Computed values

tetragonal strontium titanium trioxide, interstitial Be (Be<sub>i</sub>) diffusion, +2 charge state by CCSD(T) embedded in RPA+ (remark: this method missed its lab check) => migration energy for three-dimensional diffusion 1.27 eV
YCu2O4 (C2/c), (11-1) surface, ending in O over O and 3 Cu by DFT (r2SCAN) => electron work function 6.51 eV
(001)-oriented Ca<sub>2</sub>NiN<sub>2</sub> surface (I4/mmm), Ca termination above N by DFT (r2SCAN) => atom-projected moment m of the Ni atoms closest to the surface 1.10 μ_B
(10-10)-oriented Y<sub>3</sub>CuSiS<sub>7</sub> surface (P6<sub>3</sub>), S termination above S and Y by DFT (r2SCAN) => mean of the two principal surface stresses (tension positive) 1.0 N/m
Sc<sub>5</sub>HfN<sub>5</sub> (C2/m) by DFT (r2SCAN) => ΔH<sub>f</sub> -1.97 eV atom⁻¹
distrontium stannate (Cmce), Sr vacancy migration, ion charge: 2, path: the easiest by HSE06 on a learned potential's paths => diffusion energy barrier 1.07 eV
AlNb<sub>0.65</sub>Ta<sub>0.35</sub>O<sub>4</sub> (C2/m), random-alloy phase by DFT (r2SCAN) => ΔH<sub>f</sub> -3.13 eV atom⁻¹
Ga2S3 (Imm2), Mg on Ga's site, in the growth that favours it most by r2SCAN with HSE06 band edges => defect formation energy with E<sub>F</sub> halfway between the VBM and CBM 0.29 eV
(0001)-oriented hafnium tin carbide MAX phase surface (P6<sub>3</sub>/mmc), Sn termination above Hf and, on the other side, Hf termination above C by DFT (r2SCAN) => average surface energy 1.91 J/m2, average isotropic surface stress (positive = tensile) 2.4 N/m
(0001)-oriented ordered InTe<sub>0.5</sub>Se<sub>0.5</sub> surface (P-6m2), Te termination above In and, on the other side, Se termination above In by r2SCAN+rVV10 => average surface energy 0.13 J/m2, cleavage energy 15.8 meV/Å^2, average isotropic surface stress (positive = tensile) 0.1 N/m
Na<sub>2</sub>UO<sub>2</sub>(P<sub>2</sub>O<sub>7</sub>) (Pna2<sub>1</sub>), point defect V<sub>Na</sub>, Wyckoff position 4a (0.03, 0.02, 0) by hybrid DFT (HSE06) (remark: further charges may be stable) => (0/-) CTL above the VBM 0.72 eV, (0/-) CTL below the CBM 3.59 eV
Lu<sub>3</sub>ScO<sub>6</sub> (R-3), point defect Cr<sub>Sc</sub>, Wyckoff position 3a (0, 0, 0) by hybrid DFT (HSE06) => (2+/+) CTL above the VBM 0.24 eV, (2+/+) CTL below the CBM 5.71 eV, (+/0) CTL above the VBM 1.57 eV, (+/0) CTL below the CBM 4.38 eV, (0/-) CTL above the VBM 5.41 eV, (0/-) CTL below the CBM 0.54 eV
orthorhombic silicon diarsenide, point defect Sn<sub>As</sub>, 4h site at (0.1, 0.61, 0.5), under the most favorable growth conditions for the defect by r2SCAN+rVV10 with HSE06 band edges => defect formation energy at the valence band maximum (q = +1) 1.04 eV, defect formation energy at the valence band maximum (q = 0) 0.82 eV, defect formation energy at the valence band maximum (q = -1) 1.36 eV
triclinic CaGe<sub>2</sub>O<sub>5</sub>, point defect V<sub>O</sub>, 2i site at (0.07, 0.93, 0.25) by r2SCAN with HSE06 band edges (remark: further charges may be stable) => zero-phonon energy for hole capture at a centre of charge 0 2.81 eV, reorganisation energy λ for hole capture by a centre of charge 0 1.45 eV, average phonon energy for hole capture in charge state 0 51 meV, Huang–Rhys factor S (lower bound, hole capture, q = 0) 28.4, classical barrier height E<sub>b</sub> for nonradiative h⁺ capture at q = 0 0.32 eV, luminescence band maximum for radiative capture of a hole by the defect with charge 0 1.36 eV
ordered Mg<sub>0.5</sub>Zn<sub>0.5</sub>Se (R3m), self-trapped hole (STH) by r2SCAN+rVV10 (remark: no self-trapped carrier was found) => stabilisation energy of the self-trapped state 0.00 eV
γ-dimagnesium silicate, point defect Si<sub>i</sub> by hybrid DFT (HSE06) (remark: further charges may be stable) => (4+/2+) CTL above the VBM 3.08 eV, (4+/2+) CTL below the CBM 3.90 eV, (2+/+) CTL above the VBM 4.27 eV, (2+/+) CTL below the CBM 2.71 eV, (+/0) CTL above the VBM 5.00 eV, (+/0) CTL below the CBM 1.98 eV
stannite Ag<sub>2</sub>CdGeSe<sub>4</sub>, point defect V<sub>Se</sub> by r2SCAN+rVV10 with HSE06 band edges => zero-phonon energy for hole capture at a centre of charge +1 0.47 eV, reorganisation energy λ for hole capture by a centre of charge +1 0.35 eV, average phonon energy for hole capture in charge state +1 13 meV, Huang–Rhys factor S (lower bound, hole capture, q = +1) 26.1, classical barrier height E<sub>b</sub> for nonradiative h⁺ capture at q = +1 0.01 eV
Sr2AuN (Cmcm, orthorhombic), neutral missing N atom (V_N), N-rich regime by DFT (r2SCAN) => energy of formation with atoms fixed at their unrelaxed positions 1.62 eV
(101)-oriented Cu<sub>2</sub>MnGaS<sub>4</sub> surface (I-42m), a half layer of S termination above Mn by DFT (r2SCAN) => electron work function 5.50 eV
MgMo<sub>0.25</sub>Cr<sub>0.75</sub>O<sub>4</sub> (C2/m), random-alloy phase by DFT (r2SCAN) => mean Mo–O NN distance 1.76 Å, mean Cr–O NN distance 1.64 Å
Na2PdO3 (C2/m), (131) surface, ending in O over Na2PdO, from the bulk band edges by DFT (r2SCAN) => electron affinity 3.40 eV
Zr<sub>3</sub>O<sub>3</sub>N<sub>2</sub> (Cm), point defect Nb<sub>Zr</sub>, Wyckoff position 2a (0.67, 0, 0.19) by r2SCAN with HSE06 band edges => unpaired-spin count for q = +1 0.00, unpaired-spin count for q = 0 1, unpaired-spin count for q = -1 2, unpaired-spin count for q = -3 0.00
tungsten(VI) oxytetrafluoride (I4), point defect Nb<sub>W</sub> by r2SCAN+rVV10 with HSE06 band edges (remark: further charges may be stable) => zero-phonon line energy E<sub>ZPL</sub> for capture of an electron by the defect with charge 0 3.75 eV, relaxation energy for electron capture in charge state 0 2.05 eV, average vibrational quantum for electron capture by a centre of charge 0 44 meV, S (Huang–Rhys, lower bound) for e⁻ capture at q = 0 46.8, classical electron capture barrier for charge state 0 0.35 eV, emission maximum assuming radiative electron capture by a center of charge 0 1.70 eV
akimotoite (magnesium metasilicate) (R-3), point defect Si<sub>Mg</sub> by DD-RSH-CAM => (-/2-) CTL above the VBM 9.04 eV, (-/2-) CTL below the CBM 1.16 eV
CdTeS (11.4% S) (F-43m), random-alloy phase by hybrid DFT (HSE06) => theoretical band gap including spin-orbit coupling 1.28 eV, theoretical bowing parameter b of the energy gap 1.14 eV, SOC-corrected bandgap bowing parameter 1.20 eV
rutile germanium(IV) oxide (P4<sub>2</sub>/mnm) by DFT (r2SCAN) => V/N 9.3 Å^3/atom; vs experiment: volume 9.22 Å³/atom (diffraction)
CuGa<sub>0.375</sub>B<sub>0.625</sub>Se<sub>2</sub> (I-42d), random-alloy phase by DFT (r2SCAN) => mean Ga–Se NN distance 2.40 Å, mean B–Se NN distance 2.11 Å
Zn2SnSiP4 (I-4), Al on Zn's site, site 2a at 0 0 0, in the growth that favours it most by r2SCAN with HSE06 band edges => defect formation energy with E<sub>F</sub> halfway between the VBM and CBM 0.23 eV
Y0.5Sn0.5MgCu4 (F-43m), random alloy by DFT (r2SCAN) => mixing energy 20.1 meV atom⁻¹, mixing enthalpy interaction parameter 0.482 eV per shared site, ρ 7.12 g/cc, excess volume over the linear Vegard interpolation between end members 0.6 %
(001)-oriented C<sub>18</sub>H<sub>12</sub>CuKN<sub>2</sub>O<sub>2</sub> surface (P-1), H (out of CH) termination above H, H (out of CH), C, C, C, C (out of CH), 2 H, C, C (out of CH) and CH by r2SCAN+rVV10 => mean of the two principal surface stresses (tension positive) 0.1 N/m
Y4Al2O9 (P21/c), Zr on Y's site, site 4e at 0.02 0.1 0.31 by r2SCAN with HSE06 band edges (remark: further charges may be stable) => unpaired-spin count for q = +1 0.00, unpaired-spin count for q = 0 1
AgGaGeO4 (I-4), (112) surface, ending in half a plane of O over AgGaGe, from the bulk band edges by DFT (r2SCAN) => E<sub>vac</sub> − E<sub>VBM</sub> 6.48 eV